## In6AlP5As2 (space group No. 107)
PBEsol results
energy of formation: -0.06 eV per atom

## TiRu2IrO8 (space group No. 35)
PET-OMat-S (machine-learned potential) results
lowest optical phonon at the zone centre (negative if imaginary): 109.4 cm⁻¹

## Ga5PAs4 (space group R3m)
PBE results
calculated band gap: 0.36 eV
observed: GaP0.2As0.8 (alloy, F-43m): band gap 1.65 eV (300 K, direct, electroreflectance)

## GaP
PET-OMAD-S (machine-learned potential) results
volume: 20.1 Å³ per atom
observed: volume 20.24 Å³/atom (diffraction)

## ordered Cd0.125Hg0.25Zn0.625Se (space group No. 6)
PET-OMat-S (machine-learned potential) results
bulk modulus: 50 GPa

## SnSi (space group Pmma)
TPSS results
calculated band gap: 0.00 eV

## K2Na2H4SeS3 (space group No. 8), [100]–[010] shear strain: +2.25%
HSE03 results
calculated smallest direct gap: 3.721 eV

## Pb2HfSnO6 (space group I4mm), at 6 GPa
PBEsol results
mean electron mass: 0.30 electron masses

## Pb3Ti2SnO9 (space group No. 6)
PBEsol results
remark: doubtful
mean electron mass: 3.35 electron masses

## K2MgMnF6 (space group No. 12)
PBE results
calculated band gap: 2.46 eV

## SnGeO4 (space group Cmmm)
r²SCAN results
volume: 10.7 Å³ per atom

## Mg4CdZnAs4 (space group Pm), -1% biaxial strain in the (100) plane
PET-OMat-S+D3(BJ) (machine-learned potential) results
volume: 20.1 Å³ per atom

## InAl2AsSb2 (space group No. 8)
r²SCAN results
energy of formation: -0.33 eV per atom

## Li3Ag (space group P63/mmc)
SevenNet-l3i5 (machine-learned potential) results
elastic constant C44: 10.16 GPa
Poisson's ratio (Hill average): 0.352
longitudinal speed of sound in a polycrystal: 3.431 km/s
transverse speed of sound in a polycrystal: 1.639 km/s
elastic Debye temperature: 213.4 K

## Nb3Te4 (space group P63/m)
PBE results
volume: 26.2 Å³ per atom
observed: volume 25.69 Å³/atom (diffraction)

## Ge5Si3 (space group P3m1), -1.2% uniaxial strain along [0001]
PET-OMat-S (machine-learned potential) results
energy relative to the unstrained cell: 1.559 meV/atom
uniaxial stress, positive in tension: -1.827 GPa

## NbP (space group No. 187)
PET-MAD-S 1.6 (machine-learned potential) results
volume: 16.0 Å³ per atom

## Ga6AsSb5 (space group No. 8)
PBE+D3 results
remark: doubtful: so small a gap may close between the k-points
calculated band gap: 0.03 eV

## RbNaSe (space group No. 216)
SevenNet-l3i5 (machine-learned potential) results
lowest optical phonon at the zone centre (negative if imaginary): 95.40 cm⁻¹

## ordered GaTe0.5Se0.25S0.25 (space group No. 156)
LDA results
remark: without LO-TO splitting
top optical phonon: 303 cm⁻¹

## LaYAl2O6 (space group No. 121), at 8 gigapascals
PBEsol results
change in volume: -3.537 %

## α-quartz SiO2 (space group P3221)
PBEsol results
mean electron mass: 0.50 electron masses
observed: SiO2 (amorphous): electron mass 0.5 m_e (film, tunnelling effective mass, thermally grown thin oxide, Fowler-Nordheim tunnelling)

## LiBiF4 (space group R-3m)
r2SCAN+D3(BJ) results
energy of formation: -2.63 eV per atom

## cubic CaTiO3
PBEsol results
remark: without LO-TO splitting
top optical phonon: 586 cm⁻¹